DFT results

crystal  symmetry  case  method  remark  result  expt.
HO–Si(NH)–O–Si–OCH3 dimers at +1.5% strain  -  -  VASP (PBE, initial state)  -  N 1s chemical shift -0.51 eV; Si 2p core-level shift of the right atom 0.88 eV  -
(Al, Ge)-codoped Ru (10-12) twin grain boundary  -  -  GGA-PBE  -  work of separation W_sep 4.69 J m⁻²; grain-boundary embrittlement energy E_emb 0.791 eV per solute; segregation energy of the most weakly bound segregant -1.09 eV; grain boundary expansion 0.784 angstrom  -
Zr2Sn2C (zirconium tin carbide)  R-3m  (0001) face  PET-MAD (on structures that it relaxed, not DFT)  -  dissociative adsorption barrier of gas-phase H2 (MLIP, on MLIP-relaxed structures) 0.62 eV; activation energy for H2* dissociation (ML potential energies and geometries) 0.85 eV  -
Mg-Cu-Ga-Al compound Mg2Cu2GaAl  Cmcm  (010) face  r²SCAN  on (010), nearest to Cu  H2 dissociation barrier starting from the gas-phase molecule at the r2SCAN level 0.66 eV; r2SCAN transition-state energy for H2 dissociation 0.66 eV; dissociative chemisorption energy of H2 with fragments on neighbouring sites at the r²SCAN level -0.22 eV  -
HfO2: monoclinic HfO2 with 1 O and 1 H added, in charge state +1, structure 1b0464  -  -  Ours   (PBEsol)  -  E_rel (start = 0) -0.10 eV  -
CsPd3Pb5  P6/mmm  (0001) surface, another cut  r2SCAN+rVV10  -  surface energy 0.37 J m⁻²  -
ZrCuGe (zirconium copper germanide)  Pnma  (210) face  learned potential, on a structure that it relaxed and DFT didn't  -  H adsorption energy from a machine-learned potential (structure relaxed with the same potential) -0.63 eV  -
La-Ni-Ga compound La2NiGa  Amm2  -  r²SCAN  -  theoretical band gap 0.00 eV  -
Ac-Ag-Au compound Ac2AgAu  Fm-3m  -  GGA-PBE  -  magnetization M 0.00 μB/atom  -
MoTe2 doped to 10^19.8 cm⁻³ with niobium and grown at 700 °C with the anion chemical potential a fraction 0.7 of the way from the anion-poor to the anion-rich limit  -  -  Ours   (r2SCAN)  an upper limit  log₁₀ of the concentration of compensating charges in cm⁻³ 12  -
Ag2CdBr4 (silver cadmium bromide)  Imma  -  r²SCAN  -  formation energy from the elements -0.70 eV atom⁻¹  -
ScInF6 (scandium indium fluoride)  P2/c  (001) face, against: InP  HSE06, with the vacuum from r2SCAN  -  IP (HSE06) 12.31 eV; electron affinity χ calculated with HSE06 4.43 eV  -
NbN on nitride planes Al·Al·Al·Al·Al·Ga·Ga·Ga·Ga on GaN at +0% strain, In in channel plane 2  -  -  GGA-PBEsol  planes in order from the GaN  2DEG density 11.7 10¹²/cm²; barrier height (mean) 1.31 eV; buckling height of the least buckled nitride plane 0.57 angstrom; depth of the channel electron gas 3.69 angstrom; subband level spacing ΔE_sub 0.808 eV  -
Si–Si(O)(O) dimer functionalized with H3CO– on the left and –OH on the right  -  -  VASP (PBE, initial state)  -  O 1s chemical shift -0.03 eV; ΔBE(Si 2p, left atom) 0.46 eV; Si 2p core-level shift of the right atom 1.49 eV  -
GaN: GaN with 1 C, 1 Mg and 1 H added, and 1 Ga and 2 N removed, structure a1cdfa  -  -  Ours   (PBEsol)  -  E_rel (start = 0) -0.40 eV  -
MgMo2O7 (magnesium molybdenum oxide)  P21  -  r²SCAN  -  ρ 3.17 g cm⁻³; ΔE vs. competing phases 41 meV atom⁻¹; cohesive energy 5.57 eV atom⁻¹  -
NiPdGe2 (nickel palladium germanide)  Pmn21  -  r²SCAN  -  ρ 8.71 g cm⁻³; ΔE vs. competing phases 45 meV atom⁻¹; cohesive energy 4.42 eV atom⁻¹; DOS at EF 0.28 per eV per atom  -
SiC: 4H-SiC with 2 C added and 1 Si removed, structure 8dca1e  -  -  Ours   (PBEsol)  -  E_rel (start = 0) -0.70 eV  -
Ba-Pt-Ag compound Ba2PtAg  P-3m1  (0001) face  r²SCAN  -  work function Φ 2.42 eV  -
ZrGeSi2  Cmcm  pair: Ge Si  a learned potential, in random cells that it relaxed and DFT didn't  -  MLIP ordering energy (MLIP-relaxed cells, no DFT relaxation) 11 meV atom⁻¹  -
Ba-Ni-In compound BaNi4In  F-43m  -  r²SCAN  -  theoretical band gap 0.00 eV  -
CsNaS (cesium sodium sulfide)  P4/nmm  -  r2SCAN+rVV10  -  mean atomic volume 29.4 Å³/atom  volume 30.43 Å³/atom (diffraction)
delta3-MoN(10-10) slab  -  -  r²SCAN  -  surface energy 2.30 J m⁻²  -
KCdCl3 (potassium cadmium chloride)  Pnma  S substituting for Cl (S_Cl)  r2SCAN+rVV10, against HSE06's band edges  -  distance of the deepest charge transition level from the closer band edge 1.93 eV; defect donor level below the conduction band edge 3.60 eV; height of the impurity acceptor level above the valence-band edge 1.93 eV  -
Os-Rh-Pt-Au compound OsRhPt7Au  Pm  -  r²SCAN  -  mean atomic volume 15.2 Å³/atom  -
Li–O in Al20Ga16N36  -  -  VASP (HSE06 on PBE+U geometries)  -  defect energy level relative to the valence band maximum 1.131 eV; decimal logarithm of the coefficient of hole capture -6.09 cm³/s; temperature of the DLTS peak maximum 482 K; radiative electron capture coefficient 0.178 10⁻¹³ cm³/s  -
Ge: germanium with 1 O, 2 P and 1 H added, and 2 Ge removed, in charge state +1, structure 7e85d5  -  -  Ours   (PBEsol)  -  E_rel (start = 0) -0.16 eV  -
Cs2Li3YO4 (cesium lithium yttrium oxide)  Ibam  -  GGA-PBE  -  theoretical minimum direct band gap 3.56 eV  -
GaP doped to 10^17 cm⁻³ with cadmium and grown at 900 °C with the anion chemical potential a fraction 0 of the way from the anion-poor to the anion-rich limit  -  -  VASP (PBEsol)  -  log₁₀ of the hole density in cm⁻³ 16.97; solute supersaturation Δμ -0.287 eV  -
Np-Cu-Al compound NpCu4Al8  I4/mmm  -  r²SCAN  -  mean atomic volume 15.0 Å³/atom  -
Ac4Rh3P  Pm-3m  (100) surface  r2SCAN+rVV10  -  surface energy 0.81 J m⁻²  -
CuAlGeSe4  I-4  -  r2SCAN+rVV10  -  mean atomic volume 22.9 Å³/atom  -